First-principles data

Crystal & Symmetry & Case & Theory & Mean atomic volume [Å³ per atom] & observed \\
\hline
ZrTa$_{2}$C$_{3}$ & I4/mmm, #139 & - & DFT-PBEsol & 11 & - \\
delafossite RhCuO$_{2}$ & R-3m, #166 & biaxially strained by -0.8% in the (0001) plane & MACE-MPA-0+D3(BJ) (machine-learned potential) & 12 & unstrained RhCuO2 (R-3m): volume 11.71 Å³/atom (diffraction) \\
hexagonal graphite (carbon) & - & pressurized to 8 GPa & rev-vdW-DF2 & 8 & C (P63/mmc) at ambient pressure: volume 8.82 Å³/atom (diffraction) \\
rock-salt HfN & Fm-3m & - & DFT-r2SCAN & 12 & volume 11.53 Å³/atom (diffraction) \\
AlB$_{2}$N$_{2}$P & P3m1, #156 & biaxially strained by -2% in the (0001) plane & BLYP & 10 & - \\
Na$_{4}$H$_{3}$I & Pm-3m, #221 & - & MS2 & 22 & - \\
NiW & Pm-3m, #221 & - & DFT-r2SCAN & 13 & - \\
cubic scandium(III) fluoride & - & - & DFT-PBEsol & 16 & volume 16.15 Å³/atom (300 K, diffraction) \\
WRuSi & F-43m & - & PET-OMat-S (machine-learned potential) & 16 & - \\
cubic tripotassium antimonide & - & - & MS2 & 38 & volume 38.29 Å³/atom (diffraction) \\
KO$_{3}$Br & R3m, #160 & pressurized to 3 GPa & DFT-r2SCAN & 15 & KO3Br (R3m) at ambient pressure: volume 16.95 Å³/atom (diffraction) \\
yttrium hypocarbide & R-3m, #166 & biaxially strained by -2% in the (0001) plane & DFT-PBE & 22 & unstrained Y2C (R-3m): volume 22.71 Å³/atom (diffraction) \\